Computed values

Task: estimate the HSE06@PBE result for Mo4S5Se3 (P3m1).
Answer: theoretical bandgap energy 1.02 eV

Task: estimate the AM05 result for Sc2AlGa3N6 (#8) (6 GPa).
Answer: theoretical bandgap energy 1.75 eV

Q: What does DFT-PBEsol give for ordered KCl0.5Br0.5 (#166) (+2.25% (0001) biaxial strain, out-of-plane dimension fixed)?
A: The theoretical bandgap energy is 4.45 eV.

Task: estimate the GW (G0W0@PBE) result for GeZr2O6 (#5).
Answer: theoretical bandgap energy 6.46 eV

Task: estimate the HSE06@PBE result for Cd2SSe (R3m).
Answer: theoretical bandgap energy 1.52 eV

Q: What does PBE+D4 give for Ga4AlP2As3 (#160)?
A: The theoretical bandgap energy is 0.82 eV.

Q: What does WC give for TiTlAlAs2 (#115)?
A: The theoretical bandgap energy is 0.00 eV.

Q: What does PBE0@PBE give for Rb2TaNbO6 (#25)?
A: The theoretical bandgap energy is 4.60 eV.

Q: What does DFT-PBE give for CaCuZrO4 (I4mm)?
A: The theoretical bandgap energy is 0.00 eV.

Q: What does PBE+D3 give for Al4P2AsSb (#25) (-1% uniaxial deformation along [010])?
A: The theoretical bandgap energy is 0.58 eV.

Task: estimate the optB86b-vdW result for ordered RuGe0.25Si0.75 (#146).
Answer: theoretical bandgap energy 0.19 eV

Q: What does DFT-r2SCAN give for MoAl2 (#123)?
A: The theoretical bandgap energy is 0.00 eV.
Measurements on MoAl2 (phase not stated) find a band gap of 0 eV (metallic, no gap).

Q: What does rev-vdW-DF2 give for WTa3SeTe7 (Pm)?
A: The theoretical bandgap energy is 0.00 eV.

Q: What does DFT-PBE give for Ga2AlN3 (#8)?
A: The theoretical bandgap energy is 2.31 eV.
Experimentally, Ga2AlN3 (alloy, P63mc) has a band gap of 4.09 eV (film, photoluminescence peak).

Task: estimate the DFT-r2SCAN result for otavite (CdCO3) (R-3c) (+1.5% biaxial strain in the (10-10) plane).
Answer: theoretical bandgap energy 3.29 eV

Task: estimate the DFT-PBEsol result for BaPb2Zr3O9 (#38) (+3% uniaxial deformation along [100]).
Answer: theoretical bandgap energy 2.98 eV